Computed values

When B2AsSb (R3m) (-0.75% uniaxial strain along [0001]) is calculated with GGA-PBEsol, the polycrystalline longitudinal elastic wave velocity v_l is 6.664 km/s, the speed of sound (shear waves, polycrystal) is 4.195 km/s and the Debye characteristic temperature from elastic data is 549.9 K.

Experimentally, BaTe (Fm-3m) has a bulk modulus of 29.4 GPa (high-pressure x-ray diffraction). We ran GGA-PBEsol on rock-salt BaTe (Fm-3m) (at 1 GPa) and found that its K_0 is 37 GPa.

When Ru2CuAl (Fm-3m) is calculated with PET-MAD-S 1.6 (machine-learned potential), the K_0 is 209 GPa.

We ran r²SCAN on Zr2Ir (I4/mcm, no. 140) and found that its density of states within about 0.2 eV of the Fermi energy is 0.972 states/eV per atom, its isotropically averaged Drude plasma energy is 3.356 eV, its intraband plasma frequency ω_p (E ∥ ab) is 3.367 eV, its intraband plasma frequency ω_p (E ∥ c) is 3.335 eV, its ⟨ρλ⟩ (orientational average) is 15.04 10⁻¹⁶ Ω m² and its basal-plane ρλ is 15.49 10⁻¹⁶ Ω m².

We ran r²SCAN on Sn2GeSi (P-4m2, no. 115) (ε_[001] = +3%, uniaxial) and found that its lattice constant a is 4.258 Å, its c-axis lattice parameter is 6.242 Å, its ρ is 4.961 g/cm3, its mean nearest-neighbor separation is 2.632 Å, its shortest center-to-vertex distance in the Ge coordination polyhedron is 2.655 Å and its largest Ge–ligand distance in the first coordination shell is 2.655 Å.

We ran EAM (force field) on AlWMoNi (F-43m, no. 216) and found that its G_H is 48.27 GPa, its modulus of elasticity (Hill average) is 130.3 GPa, its C11 is 184.6 GPa, its C12 is 124.1 GPa, its C44 is 66.01 GPa and its ν_H is 0.349.

When unstrained NbGa3 (I4/mmm) is measured, the volume is 15.65 Å³/atom (293 K, diffraction). When NbGa3 (I4/mmm, no. 139) ((001) biaxial strain, ε = -0.75%) is calculated with r²SCAN, the average volume per atom is 15.5 Å³ per atom.

When BeZnSe2 (R3m, no. 160) is calculated with PBEsol on HSE06 bands + spin-orbit coupling, the direction-averaged μ_e at 300 K is 175.7 cm2/V·s, the electron mobility (⊥ c, 300 K) is 162.0 cm2/V·s, the electron mobility along the c axis at 300 K is 203.2 cm2/V·s, the directionally averaged electron mobility in the plane of the applied strain at T = 300 K is 162.0 cm2/V·s, the mobility of electrons along the normal to the strained plane at T = 300 K is 203.2 cm2/V·s and the p-type carrier mobility at 300 K (orientational average) is 144.5 cm2/V·s.

We ran GGA-PBEsol on HfSiC2 (R3m) (remark: doubtful) and found that its hole conductivity effective mass (directional harmonic mean) is 1.255 m0.

We ran PET-OMAD-S (machine-learned potential) on sulvanite-type copper tantalum telluride and found that its G_H is 18.87 GPa, its modulus of elasticity (Hill average) is 47.53 GPa, its C11 is 57.61 GPa, its C12 is 20.64 GPa, its C44 is 19.12 GPa and its ν_H is 0.260.

In experiments on TiAl (L1_0 (gamma), P4/mmm) at ambient pressure, the Young's modulus is 174.1 GPa (polycrystal, 298 K, single-phase, composition off-stoichiometric, electropolished, tensile test). In experiments on TiAl (γ, P4/mmm) at ambient pressure, the shear modulus is 75.7 GPa (298 K). We ran GGA-PBEsol on γ-titanium aluminide (at a pressure of 6 GPa) and found that its density of states within about 0.2 eV of the Fermi energy is 0.892 states/eV per atom, its avg. Fermi velocity v_F is 3.735 10⁵ m/s, its G_H is 76.49 GPa, its modulus of elasticity (Hill average) is 194.7 GPa, its C11 is 236.4 GPa and its C12 is 79.16 GPa.

When PbCl2 (orthorhombic, Pnma) is measured, the shear modulus is 10.24 GPa (single crystal, 298 K, isotropic Hill average from single-crystal elastic constants, Brillouin scattering) and the Poisson's ratio is 0.342 (298 K, Hill average of single-crystal constants, Brillouin scattering elastic constants). We ran PET-OMAD-S (machine-learned potential) on PbCl2 (Fm-3m) and found that its G_H is 11.19 GPa, its modulus of elasticity (Hill average) is 30.86 GPa, its C11 is 69.77 GPa, its C12 is 29.08 GPa, its C44 is 7.32 GPa and its ν_H is 0.379.